PET-OMat-S (machine-learned potential) gives orthorhombic Fe3GeN [Cmcm] a volume of 11 A^3/atom. rev-vdW-DF2+U gives cubic GeTiO3 [Pm-3m] a volume of 12 A^3/atom. GGA-PBEsol gives orthorhombic Be2CuScTe4 [Aem2] a volume of 26 A^3/atom. PET-OMat-S (machine-learned potential) gives trigonal AlGa3AsSb3 [P3m1] (-2% biaxial strain in the (0001) plane) a volume of 28 A^3/atom. SevenNet-l3i5 (machine-learned potential) gives cubic MnCo7 [Fm-3m] (-0.5% biaxial strain in the (110) plane) a volume of 10 A^3/atom. r²SCAN gives hexagonal Sc3YN2 [P6_3/mmc] (-1.2% biaxial strain in the (0001) plane) a volume of 17 A^3/atom. PET-OMAD-S (machine-learned potential) gives orthorhombic Li2HgBr4 [Aem2] a volume of 28 A^3/atom. PET-OMat-S (machine-learned potential) predicts that tetragonal RhNi6Au [P4/mmm] has a volume of 12 A^3/atom. HSE predicts that rhombohedral Cd5Se4Te [R3m] (-0.5% biaxial strain in the (11-20) plane) has a volume of 30 A^3/atom. r²SCAN predicts that cubic Pd3Al [Fm-3m] has a volume of 15 A^3/atom. SG4 gives rhombohedral HgGaSbSe [R3m] a volume of 29 A^3/atom. r2SCAN+D3(BJ) gives wurtzite HgS a volume of 26 A^3/atom. Experimentally, HgS (F-43m) has a volume of 25.05 Å³/atom (diffraction). r²SCAN predicts that Tl2ZnS2 [Ibam] has a volume of 26 A^3/atom. r²SCAN gives rhombohedral Na4SnP2 [R-3m] a volume of 26 A^3/atom. GGA-PBEsol gives rhombohedral Sr8Ir4CoCu3 [R3m] a volume of 30 A^3/atom. MS2 predicts that rhombohedral LaCoO3 has a volume of 11 A^3/atom. Experimentally, LaCoO3 (Pm-3m) has a volume of 11.15 Å³/atom (diffraction).